triclinic AsCl₂Br (P1), at 8 GPa / r²SCAN+D3(BJ) / volume: 22 Å³/atom
tetragonal InMgBr₂Cl (P4/mmm), +3% uniaxial strain along [110] / LAK / volume: 29 Å³/atom
orthorhombic Pd₂Nb₅Hf (Immm) / HSE12 / volume: 17 Å³/atom
InGaN2 (R3m) / PET-OMAD-S (machine-learned potential) / volume: 13 Å³/atom
trigonal RuV₂ (P3̄m1) / PET-OMat-S (machine-learned potential) / volume: 13 Å³/atom
rhombohedral Hg₃MgSeTe₃ (R3m) / SOGGA / volume: 32 Å³/atom
rhombohedral InZnAsSe (R3m), +1% biaxial strain in the (0001) plane / PBEsol+D3 / volume: 26 Å³/atom
tetragonal Al₂Ta (P4/mmm) / TPSS / volume: 21 Å³/atom
trigonal In₂ScN₃ (P3m1), -2% biaxial strain in the (0001) plane / r2SCAN / volume: 15 Å³/atom
cubic MgCuAgSc (F4̄3m) / SevenNet-l3i5 (machine-learned potential) / volume: 18 Å³/atom
rhombohedral GePTe₃ (R3̄), +1.5% biaxial strain in the (0001) plane / r²SCAN+D3(BJ) (remark: doubtful: it relaxed to a cell whose proportions differ from the given one's by over 8%) / volume: 33 Å³/atom
VPt3 (Pm-3m), -3% uniaxial strain along [001] / CHGNet 0.3.0 (machine-learned potential) / volume: 15 Å³/atom; vs experiment: unstrained VPt3 (Pm-3m): volume 14.49 Å³/atom (diffraction)
trigonal GaSnAgF₆ (P312) / PBEsol / volume: 15 Å³/atom
yuanjiangite (SnAu) / HSE06 / volume: 23 Å³/atom; vs experiment: volume 22.35 Å³/atom (diffraction)
tetragonal CrNb₂Ti (P4/mmm) / r2SCAN / volume: 16 Å³/atom
rhombohedral W₃V₂Ti₂ (R3̄m) / r2SCAN / volume: 15 Å³/atom
orthorhombic Cd₄SSe₂Te (Amm2) / PET-OMat-S+D3(BJ) (machine-learned potential) / volume: 29 Å³/atom
rhombohedral Li₂NaSb (R3m) / LDA / volume: 23 Å³/atom
tetragonal Ga₆P₃As₂Sb (P4̄m2) / GFN1-xTB (tight binding) / volume: 24 Å³/atom
Sr3CaTe4 (Cmmm) / PBEsol+D3(BJ)-ATM / volume: 33 Å³/atom
hexagonal CdSe, -1.5% uniaxial strain along [11-20] / r2SCAN / volume: 29 Å³/atom; vs experiment: unstrained CdSe (P63mc): volume 28.05 Å³/atom (diffraction)
orthorhombic CrSi₂ (Fddd), +3% biaxial strain in the (001) plane / r2SCAN / volume: 12 Å³/atom; vs experiment: unstrained CrSi2 (P6422): volume 12.02 Å³/atom (diffraction)
tetragonal AuZr₄ (I4/mmm) / PBEsol / volume: 21 Å³/atom
ZnTi₂N MAX phase / SOGGA / volume: 13 Å³/atom